compound, symmetry, system, theory, remark, top optical phonon [cm-1], measured
C3 Ge7, "Imm2, #44", -, PET-OMat-S (machine-learned potential), without LO-TO splitting, 581, -
Cl4 In3 O4 V1, "Fmm2, #42", -, r2SCAN+D3(BJ), without LO-TO splitting, 653, -
V5Al, Cmmm, at 10 GPa, DFT (PBEsol), without LO-TO splitting, 421, -
B1 Li1, "P63/mmc, #194", -, r2SCAN meta-GGA, without LO-TO splitting, 1393, -
Mg4ZnSe5, R3m, on the lattice of Mg4ZnS5, r2SCAN meta-GGA, without LO-TO splitting, 395, -
sinoite (Si2N2O), -, -, r2SCAN meta-GGA, without LO-TO splitting, 1081, -
Ca1 Cu2 Ge1 Te4, "I-42m, #121", -, DFT-LDA, "doubtful: differences from other cells or methods may come from unequal k-meshes, smearings or other settings; without LO-TO splitting", 223, -
Cu2 Nb3, "I4/mmm, #139", 4 GPa, MACE-MPA-0 (machine-learned potential), without LO-TO splitting, 217, -
B1 Ga3 P4, "R3m, #160", -, GFN1-xTB (tight binding), without LO-TO splitting, 647, -
Ba4 Ca1 Te5, "I4/mmm, #139", -, r2SCAN meta-GGA, without LO-TO splitting, 165, -
Al6 O12 Sr4 Te1, "I-43m, #217", -, DFT (PBEsol), without LO-TO splitting, 924, -
CuNb2Sb3, P-4m2, -, DFT-LDA, without LO-TO splitting, 234, -
I6 Na2 Pt1, "R-3, #148", +1.5% uniaxial deformation along [11-20], r2SCAN+D3(BJ), without LO-TO splitting, 177, -
CaCu2Sn2, C2/m, -1% uniaxial strain along [001], r2SCAN meta-GGA, without LO-TO splitting, 221, -
Ni3Sb, Pm-3m, -, r2SCAN meta-GGA, without LO-TO splitting, 250, -
In1 Lu1 O3, "P21/m, #11", with the lattice vectors of LuYO3, r2SCAN meta-GGA, without LO-TO splitting, 591, -
CaF2-type NiSi2, -, +1.2% equibiaxial strain in (111), r2SCAN meta-GGA, without LO-TO splitting, 334, -
tetradymite-type Bi2Se2Te, -, +0.75% equibiaxial strain in (0001), rVV10, without LO-TO splitting, 156, "unstrained Bi2Se2Te (rhombohedral tetradymite-type, R-3m): highest zone-centre phonon 159 cm⁻¹ (300 K, polarised micro-Raman)"
Bi1 Ge2 Sb1 Se5, "Cm, #8", -0.5% uniaxial deformation along [100], r2SCAN meta-GGA, without LO-TO splitting, 207, -
Hf6 N2 O1, "P-31m, #162", -, DFT (PBEsol), without LO-TO splitting, 505, -
Ag1 As1 Na2 Te4, "I-4, #82", -, r2SCAN meta-GGA, without LO-TO splitting, 220, -
TaRhPt2, P4/mmm, -, SevenNet-l3i5 (machine-learned potential), without LO-TO splitting, 192, -
C1 Hf2 In1, "R-3m, #166", -, HSE06 hybrid DFT, without LO-TO splitting, 614, -
Ni7Ge, Fm-3m, "+3.6% biaxial strain in the (001) plane, other dimensions held", PET-OMat-S (machine-learned potential), without LO-TO splitting, 255, -
C1 N1 Nb1 Ta1, "P63mc, #186", -, DFT (PBEsol), without LO-TO splitting, 738, -
Mo2 V3, "R-3m, #166", -1.5% uniaxial deformation along [0001], PET-OMat-S (machine-learned potential), without LO-TO splitting, 262, -
YScAg2, P4/mmm, -, PET-MAD-S 1.6 (machine-learned potential), without LO-TO splitting, 188, -
MgBi2O6, P-31m, -, r2SCAN meta-GGA, without LO-TO splitting, 568, -
KLaTl2I6, R3, -, SevenNet-0 (machine-learned potential), without LO-TO splitting, 110, -
Cs2 I2 K1 Na1 O1, "Immm, #71", +2.4% equibiaxial strain in (001), r2SCAN meta-GGA, without LO-TO splitting, 282, -
La1 O8 Ta2 Y1, "P2, #3", -, r2SCAN meta-GGA, without LO-TO splitting, 804, -
Au1 Sn2, "R-3m, #166", sheared by +2.25% between the [11-20] and [0001] axes, optB88-vdW, without LO-TO splitting, 98, -